At the r2SCAN level, Mn3Pt (P-4m2) (remark: metallic, and in good metals electrons carry most of the heat) shows an electronic thermal conductivity at room temperature from the Wiedemann–Franz law (PBEsol) of 8.2 W/m·K, a K/μ of 1.97, a longitudinal sound velocity of 4.46 km/s, a v$_{t}$ of 2.45 km/s, a v$_{m}$ of 2.74 km/s, a Debye temperature of 333 K and an amorphous limit of the lattice thermal conductivity of 0.87 W/m·K.
At the r2SCAN level, ScV2B6 (P6/mmm) (remark: metallic, and in good metals electrons carry most of the heat) shows an electronic heat conductivity λ$_{e}$ at room temperature by the Wiedemann–Franz–Lorenz law of 66 W/m·K, a K/μ of 0.96, a longitudinal sound velocity of 10.7 km/s, a v$_{t}$ of 7.05 km/s, a v$_{m}$ of 7.72 km/s, a Debye temperature of 1127 K and an amorphous limit of the lattice thermal conductivity of 3.3 W/m·K.
At the r2SCAN level, LaOs2B2 (Fddd) (remark: metallic, and in good metals electrons carry most of the heat) shows an electronic heat conductivity λ$_{e}$ at room temperature by the Wiedemann–Franz–Lorenz law of 19 W/m·K, a K/μ of 2.99, a longitudinal sound velocity of 4.95 km/s, a v$_{t}$ of 2.38 km/s, a v$_{m}$ of 2.68 km/s, a Debye temperature of 321 K and an amorphous limit of the lattice thermal conductivity of 0.87 W/m·K.
At the r2SCAN level, rock-salt LuS (Fm-3m) (remark: metallic, and in good metals electrons carry most of the heat) shows an electronic heat conductivity λ$_{e}$ at room temperature by the Wiedemann–Franz–Lorenz law of 28 W/m·K, a K/μ of 2.21, a longitudinal sound velocity of 4.47 km/s, a v$_{t}$ of 2.37 km/s, a v$_{m}$ of 2.65 km/s, a Debye temperature of 295 K and an amorphous limit of the lattice thermal conductivity of 0.71 W/m·K.
According to r2SCAN, epsilon-Ti$_{2}$N (P4$_{2}$/mnm) (remark: metallic, and in good metals electrons carry most of the heat) has an electronic heat conductivity λ$_{e}$ at room temperature by the Wiedemann–Franz–Lorenz law of 32 W/m·K, a K/μ of 1.77, a longitudinal sound velocity of 8.76 km/s, a v$_{t}$ of 4.98 km/s, a v$_{m}$ of 5.53 km/s, a Debye temperature of 714 K and an amorphous limit of the lattice thermal conductivity of 2.0 W/m·K.
According to r2SCAN, Cu6ZnGa (P-6m2) (remark: metallic, and in good metals electrons carry most of the heat) has an electronic heat conductivity λ$_{e}$ at room temperature by the Wiedemann–Franz–Lorenz law of 160 W/m·K, a K/μ of 2.94, a longitudinal sound velocity of 4.94 km/s, a v$_{t}$ of 2.39 km/s, a v$_{m}$ of 2.69 km/s, a Debye temperature of 349 K and an amorphous limit of the lattice thermal conductivity of 1.0 W/m·K.
At the r2SCAN level, Co$_{3}$Al$_{3}$Si$_{4}$ (Im$\bar{3}$m) (remark: metallic, and in good metals electrons carry most of the heat) shows an electronic heat conductivity λ$_{e}$ at room temperature by the Wiedemann–Franz–Lorenz law of 24 W/m·K, a K/μ of 2.63, a longitudinal sound velocity of 7.15 km/s, a v$_{t}$ of 3.59 km/s, a v$_{m}$ of 4.03 km/s, a Debye temperature of 510 K and an amorphous limit of the lattice thermal conductivity of 1.4 W/m·K.
According to r2SCAN, Heusler ScCu$_{2}$In (Fm$\bar{3}$m) (remark: metallic, and in good metals electrons carry most of the heat) has an electronic heat conductivity λ$_{e}$ at room temperature by the Wiedemann–Franz–Lorenz law of 52 W/m·K, a K/μ of 2.08, a longitudinal sound velocity of 4.90 km/s, a v$_{t}$ of 2.65 km/s, a v$_{m}$ of 2.96 km/s, a Debye temperature of 349 K and an amorphous limit of the lattice thermal conductivity of 0.89 W/m·K.
At the r2SCAN level, Ti$_{4}$GaN$_{2}$ (Cmcm) (remark: metallic, and in good metals electrons carry most of the heat) shows an electronic heat conductivity λ$_{e}$ at room temperature by the Wiedemann–Franz–Lorenz law of 21 W/m·K, a K/μ of 1.61, a longitudinal sound velocity of 8.00 km/s, a v$_{t}$ of 4.66 km/s, a v$_{m}$ of 5.17 km/s, a Debye temperature of 666 K and an amorphous limit of the lattice thermal conductivity of 1.8 W/m·K.
At the r2SCAN level, Y$_{2}$CoCuC (P4/mmm) (remark: metallic, and in good metals electrons carry most of the heat) shows an electronic heat conductivity λ$_{e}$ at room temperature by the Wiedemann–Franz–Lorenz law of 44 W/m·K, a K/μ of 1.80, a longitudinal sound velocity of 5.57 km/s, a v$_{t}$ of 3.15 km/s, a v$_{m}$ of 3.50 km/s, a Debye temperature of 401 K and an amorphous limit of the lattice thermal conductivity of 0.98 W/m·K.
At the r2SCAN level, Nd$_{2}$Co$_{3}$Al$_{9}$ (Cmcm) (remark: metallic, and in good metals electrons carry most of the heat) shows an electronic heat conductivity λ$_{e}$ at room temperature by the Wiedemann–Franz–Lorenz law of 14 W/m·K, a K/μ of 1.46, a longitudinal sound velocity of 6.47 km/s, a v$_{t}$ of 3.87 km/s, a v$_{m}$ of 4.28 km/s, a Debye temperature of 505 K and an amorphous limit of the lattice thermal conductivity of 1.2 W/m·K.
At the r2SCAN level, Cu (remark: metallic, and in good metals electrons carry most of the heat) shows an electronic heat conductivity λ$_{e}$ at room temperature by the Wiedemann–Franz–Lorenz law of 430 W/m·K, a K/μ of 2.84, a longitudinal sound velocity of 5.10 km/s, a v$_{t}$ of 2.50 km/s, a v$_{m}$ of 2.80 km/s, a Debye temperature of 371 K and an amorphous limit of the lattice thermal conductivity of 1.1 W/m·K. Measurements on it find a longitudinal speed of sound of 4.6 km/s (commercially pure copper M2), a transverse speed of sound of 2325 m/s, or 2.325 km/s (293 K), a mean speed of sound of 2.612 km/s (Debye average of CRC Handbook measured speeds) and a Debye temperature of 310 K (fcc, X-ray diffraction).